First-principles data

Within EAM (force field), hexagonal Mg₂Ni (+2.4% biaxial strain in the (11-20) plane) (remark: doubtful: it relaxed to a cell whose proportions differ from the given one's by over 8%) is found to have a cell volume per atom of 20 A^3/atom. As measured, unstrained Mg2Ni (P6222) has a volume of 17.25 Å³/atom (diffraction). Within PET-OMAD-S (machine-learned potential), orthorhombic tantalum vanadium nitride (TaVN₂) (space group Pmm2) (-3% uniaxial strain along [100]) is found to have a minimum optical phonon frequency ω_min at the Γ point (imaginary modes negative) of 244.7 cm⁻¹. Within PBEsol, tetragonal In₄NPAs₂ (space group P4̄2m) (at 0.5 GPa) is found to have a cell volume per atom of 24 A^3/atom. Within GFN1-xTB (tight binding), tetragonal GeSi₅N₈ (space group I4̄) (+1.6% biaxial strain in the (001) plane) is found to have a calculated minimum direct energy gap of 3.703 eV. Within r2SCAN, trigonal copper gallium oxide (CuGaO₂) (space group P3m1) is found to have a net magnetic moment μ of 0.1 μB/atom. cubic LiAg₇ intermetallic (space group Fm3̄m) was studied in PET-OMAD-S (machine-learned potential), where its cell volume per atom equals 16 A^3/atom. Within EAM (force field), trigonal PdFe intermetallic (space group P3̄m1) is found to have a minimum optical phonon frequency ω_min at the Γ point (imaginary modes negative) of 67.06 cm⁻¹. Within PBE, tetragonal chromium phosphide (Cr₃P) (space group I4̄2m) is found to have a D(E) averaged from about 0.4 eV below to about 0.4 eV above EF of 1.051 states/eV per atom. Within PBE, an ultrathin sheet of Al₂SeS is found to have an EA of 4.0 eV. monoclinic TiTaSe₂Te₂ (space group Pm) was studied in PBE, where its theoretical density equals 6.508 g cm⁻³, its nearest-neighbor distance averaged over all atoms equals 2.646 angstrom, its unit cell dimension a equals 6.295 angstrom, its unit-cell parameter b equals 3.622 angstrom, its lattice parameter c equals 7.188 angstrom and its conventional unit cell angle β equals 92.33 degrees. Within PET-OMAD-S (machine-learned potential), Ni2PdIn3 (space group Cmmm) (at 6 GPa) is found to have a cell volume per atom of 17 A^3/atom. tetragonal Ni₂CoPtAl₄ intermetallic (space group P4/mmm) was studied in PBEsol, where its cell volume per atom equals 12 A^3/atom. Sr2AlNbO6 (space group P4/mmm) was studied in SevenNet-l3i5 (machine-learned potential), where its cell volume per atom equals 13 A^3/atom. Within PET-OMat-S (machine-learned potential), trigonal yttrium scandium indium nitride (YScInN₃) (space group P3m1) (remark: without LO-TO splitting) is found to have a highest Γ-point phonon frequency of 574 cm⁻¹. orthorhombic In₄Al₂B₂Sb₃As₅ (space group Amm2) (+1.12% shear strain between [100] and [010]) was studied in r2SCAN+rVV10 (remark: doubtful: the gap is so narrow that the bands may be crossed or inverted), where its calculated bandgap energy equals 0.1 eV. Ba2ZrTiO6 (space group Fm-3m) was studied in PBE, where its cell volume per atom equals 14 A^3/atom. Within PET-OMAD-S (machine-learned potential), rhombohedral Cs₆OBr₄ (space group R3̄c) (-0.75% biaxial strain in the (10-10) plane) is found to have a cell volume per atom of 41 A^3/atom. Within r2SCAN+SOC, hexagonal tin antimonide (SnSb) (space group P6/mmm) (at 6 GPa) is found to have a D(E) averaged from about 0.2 eV below to about 0.2 eV above EF of 0.456 states/eV per atom and an average band velocity magnitude at EF of 14.57 10⁵ m/s. Within r2SCAN, tetragonal lead scandium vanadium oxide (Pb₂ScVO₆) (space group P4/mmm) (remark: doubtful: it includes the strain energy of another functional's geometry) is found to have a formation energy per atom of -2.2 eV/atom. Within LDA, Mo2W2Se5Te3 (space group P3m1) is found to have a mh* (harmonic average over directions) of 1.282 m0. Within WC, orthorhombic HfVMn intermetallic (space group Imma) (-1% uniaxial strain along [001]) is found to have a cell volume per atom of 15 A^3/atom. Ge3C (space group P-4m2) was studied in PBEsol, where its bulk elastic modulus equals 102 GPa. Within PBE, rhombohedral gold yttrium telluride (AuYTe₂) (space group R3m) (remark: without LO-TO splitting) is found to have a highest Γ-point phonon frequency of 205 cm⁻¹. trigonal Ge₅Si₇ (space group P3m1) (-2% uniaxial strain along [1-100]) was studied in PET-OMAD-S (machine-learned potential), where its E_strained − E_unstrained equals 3.164 meV/atom and its uniaxial stress (+ tensile, − compressive) equals -2.437 GPa.